Formula  Space group  Case  Method  Remark  Result  lab value
WMoSe2Te2  P3m1  -  DFT-LDA  -  mean atomic volume 21.4 Å^3/atom  -
Nb$_3$VO$_8$  Cmmm  uniaxial strain ∥ [001]: +2.4%, transverse dimensions constant  DFT (PBEsol)  -  total magnetic moment per atom 0.28 μB per atom  -
Hg3Zn2Se2Te3  R3m  -  DFT (PBE)  -  lowest zone-center optical phonon frequency (negative if imaginary) 16.62 cm⁻¹  -
Pb$_6$HgZnSe$_8$  P2/m  +2.4% biaxial strain parallel to (001)  DFT (PBE)  -  strain energy 4.283 meV/atom; half-trace of the in-plane stress tensor (compression negative) 0.973 GPa  -
WC-type MoP  -  uniaxial strain ∥ [0001]: -2.4%, transverse dimensions constant  r2SCAN meta-GGA  -  density of electronic states g(E) within roughly 0.2 eV on either side of the Fermi level 0.392 states/eV per atom; Fermi velocity averaged over the Fermi surface 6.179 10⁵ m/s; strain energy 13.94 meV/atom; uniaxial stress σ (positive in tension) -13.04 GPa  -
Ag$_3$Cu$_3$Sn$_2$  Amm2  -  DFT (PBE)  -  density of electronic states g(E) within roughly 0.4 eV on either side of the Fermi level 0.266 states/eV per atom  -
HfN  P6$_3$/mmc  -  DFT (PBEsol)  -  density of electronic states g(E) within roughly 0.2 eV on either side of the Fermi level 0.265 states/eV per atom  -
Fe$_7$CoPdNi$_5$  P4mm  -  DFT (PBEsol)  -  lattice parameter a 2.514 Å; cell parameter along the c axis 24.66 Å; density 9.052 g/cm³; average nearest-neighbour interatomic distance 2.477 Å; shortest Co nearest-neighbour distance 2.458 Å; maximum distance from Co to its first-shell neighbors 2.514 Å  -
wurtzite CdS  -  -  DFT-LDA  -  lowest zone-center optical phonon frequency (negative if imaginary) 41.78 cm⁻¹  -
TiNi  P4/nmm  -  MACE-MPA-0 (machine-learned potential)  -  mean atomic volume 13.6 Å^3/atom  TiNi (P21/m): volume 13.64 Å³/atom (diffraction)
CdAl$_4$O$_7$  C2/c  uniaxially strained by -1.2% along [100]  DFT (PBEsol)  -  mean atomic volume 12.2 Å^3/atom  -
NaBiTi$_2$O$_6$  C2/m  +1% biaxial strain parallel to (100)  DFT (PBE)  doubtful  hole effective mass (harmonic mean over directions) 1.219 m_0  -